First-principles data

Formula, Symmetry, System, experiment, Functional, Remark, Result
AlGaP2, Cm, -, -, PBEsol, -, volume 20.3 Å³/atom
NbTaBr5Cl3, P1, -, -, PET-OMat-S+D3(BJ) (machine-learned potential), -, bulk modulus 15 GPa
NbTaO5, Pmc21, -, -, PBEsol, doubtful: it includes the strain energy of another functional's geometry, formation energy -2.75 eV/atom
Fe2BaS3, Cmcm, -, volume = 21.70 Å³/atom (diffraction), PBE, doubtful, volume 20.2 Å³/atom
wurtzite ZnSe(10-10) slab, P63mc, 3.4 Å thick layer, "ZnSe (F-43m): surface energy = 0.6 J/m² ((110) face, fracture energy, fracture experiments)", PBE+U, doubtful: it includes the strain energy of another functional's geometry, surface energy 0.24 J/m2
Mo3CrN4, P-6m2, "(11-20) surface, 4.2 Å film", -, r2SCAN, doubtful, density of states within about 0.2 eV of the Fermi level 0.406 states/eV per atom
pyrite-type ZnSe2(1 1 0) slab, -, 6.6 Å thick layer, -, PBEsol, -, theoretical smallest direct gap 0.785 eV
alpha-VNaO3(0 0 1) slab, -, 11.2 Å thick layer, -, PBE, -, electron affinity 4.02 eV
MgGaInO4(11-20) slab, R3m, 5.0 Å thick layer, -, LDA, -, theoretical band gap 1.70 eV
NiPd(11-20) slab, R-3m, 9.4 Å thick layer, -, PBEsol, -, density of states within about 0.2 eV of the Fermi level 1.734 states/eV per atom; spin polarisation near the Fermi level -83.80 %; largest spin moment on one atom 0.916 μB
Hf3ZrS8, P-3m1, "sheet, 1 layer", -, PBE0@PBE, -, theoretical smallest direct gap 2.778 eV
Sc2AlGaN4, P4/mmm, "neutral Al-on-Ga antisite, 32-atom cell, from the pure elements", -, PET-OMat-S (machine-learned potential), -, formation energy -2.03 eV